At the GGA-PBEsol level, a two-dimensional crystal of HfNbSe4 (-0.5% uniaxial strain in its plane, at right angles to a shortest lattice vector) shows an E_vac − EF of 5.0 eV. In the lab, HfMn6Sn6 (P6/mmm) shows an ordered moment of 2.18 μB (for Mn, at 2 K, by neutron diffraction). At the GGA-PBEsol level, hexagonal HfMn6Sn6 in P6/mmm (spins ferromagnetic) shows a density of states within about 0.4 eV of the Fermi energy of 0.545 states/eV per atom, a spin polarization near the Fermi level of -2.31 % and a maximum atom-resolved spin moment of 2.245 μ_B. At the HSE06@PBE level, BiSb3Se4Te2 in Pm (+2.4% biaxial strain in the (001) plane) shows a calculated direct band gap of 0.558 eV. According to GGA-PBEsol, cubic CsRbPtI6 in F-43m (-1.6% biaxial strain in the (111) plane) has a strain energy Es of 1.807 meV atom⁻¹ and a mean in-plane normal stress in the tension-positive convention of -0.474 GPa.